compound, space group, system, functional, remark, result, observed
Hf2In2C (hafnium indium carbide), #166, "ε_biax = +3% in the (0001) plane, all other strains zero", r2SCAN, -, "density of states within about 0.2 eV of the Fermi level 0.332 states/eV per atom; mean in-plane stress, positive in tension 7.191 GPa", -
carbon dioxide, #167, -, rev-vdW-DF2, -, electron effective mass 0.72 electron masses, -
indium antimonide, #166, -, PBEsol+D3(BJ), -, volume 26 Å³ per atom, InSb (F-43m): volume = 34.12 Å³/atom (diffraction)
stannite Ag2ZnSiSe4, I-42m, -1% biaxial strain in the (001) plane, SevenNet-l3i5 (machine-learned potential), -, volume 25 Å³ per atom, -
VNiSi, Pnma, -2% biaxial strain in the (010) plane, r2SCAN, -, volume 12 Å³ per atom, -
Pb2SiGe2, #8, -, PET-OMAD-S (machine-learned potential), without LO-TO splitting, highest zone-center phonon 343 cm⁻¹, -
C12H10Cl2ZnN2O4, #2, keeping the C12H10Cl2HgN2O4 lattice, DD-r2SCANH, -, calculated band gap 5.7 eV, -
CrTi2NbN4 (chromium titanium niobium nitride), #8, uud state, r2SCAN, "doubtful: the cells may differ in a second way, such as a distortion that only some of them made, so their differences needn't come from the stated change", density of states within about 0.4 eV of the Fermi level 0.367 states/eV per atom; energy relative to the parallel start 20.10 meV per Cr atom, -
Pb2CoPO6, #225, -, vdW-DF2, -, density of states within about 0.2 eV of the Fermi level 0.529 states/eV per atom; spin polarisation near the Fermi level -99.53 %; largest spin moment on one atom 2.761 μB, -
TlNiAlF6 (thallium nickel aluminum fluoride), #149, "(0001) biaxial strain, ε = +1.2%", mTASK, -, magnetic moment 0.2 μB per atom, -
Sr2Co2In intermetallic, #71, ferromagnetic, r2SCAN+rVV10, -, volume 25 Å³ per atom, -
Fe10Ga5Sn intermetallic, #71, -, WC, -, magnetic moment 1.2 μB per atom, -
C6H6Se4, P21, -, rVV10, doubtful, hole mass (harmonic mean over directions) 1.584 m_e, -
Co4P4Se3S, #146, "(11-20) biaxial strain, ε = +3%", r2SCAN, -, volume 15 Å³ per atom, -
MgIn2HfO6 (magnesium indium hafnium oxide), #148, -1.5% [1-100] uniaxial strain, PET-MAD-S 1.6 (machine-learned potential), -, volume 12 Å³ per atom, -
ZrNbO4 (zirconium niobium oxide), #47, -, r2SCAN, -, volume 12 Å³ per atom, -
SrMnP (strontium manganese phosphide), #129, P = 4.5 GPa, PBEsol+DMFT, -, largest lasting moment of a d shell in the paramagnet 1.480 μB; largest instantaneous moment of a d shell 2.337 μB; mass enhancement of the quasiparticles 2.955, -
CaCoGe (calcium cobalt germanide), #129, P = 6 GPa, LDA, -, density of states within about 0.2 eV of the Fermi level 0.730 states/eV per atom, -
AlHf2NbO8, I-4m2, "-2.4% biaxial strain in the (001) plane, other dimensions held", r2SCAN, -, onset of strong absorption (10 per μm) 4.490 eV; reflectance at 589 nm 13.44 %; refractive index at 589 nm 2.158; extinction coefficient at 589 nm 0.000; refractive index at 193 nm 2.615; extinction coefficient at 193 nm 0.698, -
LiCd2GaTe4, I-42m, -, PBEsol, -, elastic constant C33 45.41 GPa; elastic constant C44 19.27 GPa; Poisson's ratio (Hill average) 0.328; longitudinal speed of sound in a polycrystal 3.140 km/s; transverse speed of sound in a polycrystal 1.589 km/s; elastic Debye temperature 167.3 K, -
MgCu2GeSe4, #121, -, N12, -, volume 22 Å³ per atom, -
barium cuprate, #65, +1.6% [010] uniaxial strain, WC, -, "energy relative to the unstrained cell 2.661 meV/atom; uniaxial stress, positive in tension 3.496 GPa", -
Cs2GaInI6 (cesium gallium indium iodide), #123, -, HSE06, -, density of states within about 0.2 eV of the Fermi level 0.179 states/eV per atom, -
WOs3 intermetallic, #59, -, r2SCAN, -, density 21.66 g/cm³; mean distance to the nearest neighbour 2.700 Å; lattice constant a 4.378 Å; lattice constant b 5.516 Å; lattice constant c 4.790 Å; mean distance from the W site to its 12 nearest neighbours 2.737 Å, -